SrCu2O2 in I41/amd, +2% biaxial strain in the (100) plane | r2SCAN | V/N 15.0 Å³/atom
PbSe₆Sn₄Zn in C2/m | MACE-MPA-0 (machine-learned potential) | ΔE_f -0.43 eV atom⁻¹
MnSb₂Yb in P4/nmm, 90° spiral spin structure | PBEsol | avg. NN distance r_NN 2.859 Å
AlCu₅ in P2/m | TM | density of states N(E) averaged over approximately E_F ± 0.2 eV 0.292 states/eV per atom
MnPd₄Sc₃ in P4/mmm | PBEsol | total magnetic moment per atom 0.37 Bohr magnetons per atom
Cu₂InSn in P-3m1, P-3m1 ordering, 25% unlike pairs | BEEF-vdW (remark: doubtful: it includes the strain energy of another functional's geometry) | ΔE_f 0.06 eV atom⁻¹
Co₇Mn in Fm-3m | LDA+SOC | total magnetic moment per atom 1.24 Bohr magnetons per atom
Ta₂Ti₂W₃ in R-3m, keeping the Ta₂W₃Mo₂ lattice | PBEsol+DMFT | largest persistent d-electron local moment in the paramagnet 0.166 μ_B | maximum instantaneous local moment of a d shell 1.611 μ_B | quasiparticle mass renormalisation 1.062
Al₄Co₃Ni in Im-3m | MS-B86bl (remark: doubtful) | V/N 11.6 Å³/atom
LaAu2BiS4 in P2/m | MACE-MPA-0 (machine-learned potential) (remark: doubtful: it relaxed to a cell whose proportions differ from the given one's by over 8%; without LO-TO splitting) | maximum zone-center phonon frequency (no LO-TO splitting) 264 cm⁻¹
AsGe₂HgP₃Zn in P1 | BEEF-vdW (remark: doubtful: it includes the strain energy of another functional's geometry) | ΔE_f -0.02 eV atom⁻¹
HfO₄Ti in P-4m2 | PBEsol | ΔE_f -3.30 eV atom⁻¹ [experimental value: HfO4Ti (orthorhombic alpha-PbO2 type, disordered, Pbcn): formation enthalpy -2034 kJ/mol (powder, 298 K, oxide-melt solution calorimetry with tabulated oxide enthalpies)]
B₂Ba₂MnO₆ in C2/m, (110)-layered antiferromagnetic order | HSE06 (remark: doubtful: it includes the strain energy of another functional's geometry) | total energy relative to the ferromagnetically initialized calculation -3.89 meV per Mn atom
Al2B5N4P3 in R3m | PET-MAD-S 1.6 (machine-learned potential) (remark: doubtful: it includes the strain energy of another functional's geometry) | ΔE_f -0.45 eV atom⁻¹
CaZrTi2O7 in C2 | optB88-vdW | V/N 14.3 Å³/atom
Cd₃Hg₂S₃Te₂ in I-4m2 | r2SCAN | V/N 29.3 Å³/atom
CoHfSi in Pnma, under biaxial strain of -2% in the (010) plane | r2SCAN | unit-cell edge length a 6.233 Å | unit cell dimension b 3.876 Å | lattice parameter c 6.876 Å | ρ_calc 10.62 g cm⁻³ | avg. NN distance r_NN 2.426 Å | minimum distance from Co to its nearest neighbors 2.291 Å
HgMgSe₄Zn₂ in Aem2 | HSE03 | calculated electronic band gap 1.66 eV
Al₃GaIn₆P₁₀ in Pm, biaxially strained by -4.5% in the (100) plane, cell otherwise fixed | MACE-MPA-0 (machine-learned potential) | energy relative to the unstrained structure 61.48 meV atom⁻¹ | average in-plane normal stress (+ tensile, − compressive) -9.751 GPa
C40 Si₂Ta, [11-20] axis strained uniaxially by -1% | AM05 | V/N 14.1 Å³/atom [experimental value: unstrained Si2Ta (P6422): volume 14.47 Å³/atom (diffraction)]
CoFe₆MnNi₆Pt₂ in Cm | PBEsol | density of states N(E) averaged over approximately E_F ± 0.4 eV 1.139 states/eV per atom | spin polarization near E_F -27.84 % | highest spin magnetic moment among all atomic sites 2.966 μ_B
Ir₂Pt₇ in P-31m | MACE-MPA-0 (machine-learned potential) | V/N 15.3 Å³/atom
O₁₂TaY₆ in R-3 | PBEsol | unit-cell edge length a 9.728 Å | lattice parameter c 9.251 Å | ρ_calc 5.955 g cm⁻³ | avg. NN distance r_NN 2.123 Å
BiLi₉Sb₂ in Immm, biaxially strained by +1.5% in the (001) plane, cell otherwise fixed | GLLB-SC | calculated minimum vertical band gap 1.558 eV
stannite Cu₂SiTe₄Zn in I-42m | HSE06 | unit-cell edge length a 5.993 Å | lattice parameter c 11.97 Å | ρ_calc 5.645 g cm⁻³ | avg. NN distance r_NN 2.568 Å | minimum distance from Si to its nearest neighbors 2.541 Å | largest Si–ligand distance in the first coordination shell 2.541 Å [experimental value: a = 5.972 Å (tetragonal), density 5.77 g/cm³ (stannite, 300 K, X-ray)]
Co2PtPd in P4/mmm, +0.5% uniaxial strain along [001] | PBEsol | V/N 12.8 Å³/atom
Ba₂PbRuS₆ in P4/mmm, 2 GPa | r2SCAN | unit-cell edge length a 4.960 Å | lattice parameter c 9.948 Å | ρ_calc 5.260 g cm⁻³ | avg. NN distance r_NN 2.611 Å | minimum distance from Ru to its nearest neighbors 2.288 Å | largest Ru–ligand distance in the first coordination shell 2.480 Å
Au₂FeIn₂ in P-3m1 | PET-OMat-S (machine-learned potential) | ΔE_f 0.04 eV atom⁻¹
Hg₃Pb₃S₂Te₄ in P3m1 | r2SCAN | V/N 37.1 Å³/atom
Ru₃Ta₂Ti₂W in P4mm | r2SCAN | bulk modulus B_0 237 GPa
half-Heusler BiErNi | PBEsol+DMFT | largest persistent d-electron local moment in the paramagnet 0.000 μ_B | maximum instantaneous local moment of a d shell 0.941 μ_B
Al₂Cu₃RhTi₂ in P3m1 | r2SCAN+SOC | density of states N(E) averaged over approximately E_F ± 0.2 eV 0.558 states/eV per atom